Computed values

With sX-LDA, we obtain for TiSiC2 (space group R3m) (+0.5% uniaxial strain along [0001]) a theoretical minimum vertical band gap of 1.922 eV.
Calculations on Mg2In2O5 (space group R3m) with sX-LDA yield a theoretical minimum vertical band gap of 2.912 eV.
Calculations on AuCuGa₂O₄ (space group P6̄m2, #187) with HSE06 hybrid DFT yield an atomic volume of 11.5 Å3/atom.
Calculations on delafossite PdCoO2 (space group R-3m) (+1.5% uniaxial strain along [1-100], other dimensions held) with DFT (PBEsol) (remark: without LO-TO splitting) yield a top zone-centre optical mode of 676 1/cm. When unstrained PdCoO2 (delafossite, R-3m) is measured, the highest zone-centre phonon is 730 cm⁻¹ (single crystal).
With r2SCAN meta-GGA, we obtain for Rb₃Sc₃TeSe₅ (space group Cm, #8) a mean electronic dielectric constant ε∞ of 5.944 and a polarization-averaged long-wavelength refractive index of 2.438.
Calculations on Pt₂Ag₂Zn (space group I4/mmm, #139) with HSE06 hybrid DFT yield a lowest zone-center optical phonon frequency (negative if imaginary) of 66.08 1/cm.
With OFR2, we obtain for RhNiMgIn (space group Pmmm, #47) an atomic volume of 14.8 Å3/atom.
Calculations on Ga₄Al₃N₃Sb₄ (space group R3m, #160) with DFT-LDA (remark: doubtful: it includes the strain energy of another functional's geometry) yield a ΔHf of -0.01 eV per atom.
With DFT (PBEsol), we obtain for Cd₂Zn₂S₃Te (space group P3m1, #156) a lowest zone-center optical phonon frequency (negative if imaginary) of 26.25 1/cm, an average κL at 300 K of 2.005 W/mK, a phonon thermal conductivity perpendicular to the c-axis at 300 K of 2.493 W/mK and an orientation-averaged phonon thermal conductivity at 300 K for isotopically pure material of 2.047 W/mK.
With DFT (PBEsol), we obtain for Mg₃Er (space group Fm3̄m, #225) a DOS within ~0.2 eV of EF of 2.037 states/eV per atom, a mean Fermi velocity ⟨vF⟩ of 1.455 10⁵ m/s, a spin polarisation in the vicinity of the Fermi level of -80.21 % and a highest spin magnetic moment among all atomic sites of 2.464 μB.
With r2SCAN meta-GGA, we obtain for CrWCu₈ (space group P2/m, #10) a mean nearest-neighbour (NN) distance of tungsten for a coordination number of 12 of 2.620 Å and a mean nearest-neighbour (NN) distance of chromium for a coordination number of 12 of 2.609 Å.
Calculations on Ta₃P₅ (space group Cmcm, #63) (-1.5% equibiaxial strain in (010)) with DFT-LDA yield a DOS within ~0.4 eV of EF of 0.551 states/eV per atom.
Calculations on CoSi₂ (cobalt disilicide) (space group I4/mcm, #140) with AM05 yield a DOS within ~0.4 eV of EF of 0.360 states/eV per atom.
Calculations on InGaPSb (space group Pmm2, #25) (-1.5% uniaxial strain parallel to [100]) with HSE06 hybrid DFT yield a theoretical band gap of 0.48 eV.
Calculations on Ni2Al (space group Fd-3m) (on the lattice of Ni2In) with DFT-LDA yield a net magnetic moment μ of 0.00 μB per atom.
With PET-MAD-S 1.6 (machine-learned potential), we obtain for Ge₆S₂SeTe₃ (space group C2/m, #12) an atomic volume of 23.7 Å3/atom.
With r2SCAN meta-GGA, we obtain for V₄Cr (space group R3̄m, #166) (under 12 GPa pressure) an atomic volume of 12.2 Å3/atom.
Calculations on YGa₂AlN₄ (space group Pmm2, #25) with RPA@r2SCAN yield a ΔHf of -0.98 eV per atom.
With MACE-MPA-0 (machine-learned potential), we obtain for TiNb₃ (space group Fm3̄m, #225) an incompressibility of 133 GPa.
With r2SCAN meta-GGA, we obtain for Ag2CuVTe4 (space group P-42m) (remark: without LO-TO splitting) a top zone-centre optical mode of 277 1/cm.
With DFT (PBEsol), we obtain for CsRbAuI (space group F-43m) a hole eff. mass (directional harmonic avg.) of 0.886 mₑ, a polycrystalline shear modulus in the Voigt-Reuss-Hill approximation of 7.02 GPa, an E_Hill of 18.02 GPa, an elastic constant C11 of 25.04 GPa and an elastic constant C12 of 8.24 GPa.
With AM05, we obtain for alpha-cristobalite silica (space group P4₁2₁2, #92) (+2% uniaxial strain parallel to [001]) an atomic volume of 15.8 Å3/atom. As measured, unstrained SiO2 (P41212) has a volume of 14.35 Å³/atom (diffraction).
With PET-MAD-S 1.6+D3(BJ) (machine-learned potential), we obtain for Cd₃Zn₃SeTe₅ (space group P3m1, #156) (+2% uniaxial strain parallel to [0001]) (remark: without LO-TO splitting) a top zone-centre optical mode of 217 1/cm.
With PET-OMAD-S (machine-learned potential), we obtain for PbHg₂ZnS₄ (space group I4̄2m, #121) an elastic constant C44 of 11.82 GPa, a Poisson's ratio (Hill) of 0.449, a vL (polycrystal) of 3.041 km/s, a transverse sound velocity vt of the polycrystalline aggregate of 0.925 km/s and a θD from elastic constants of 106.7 K.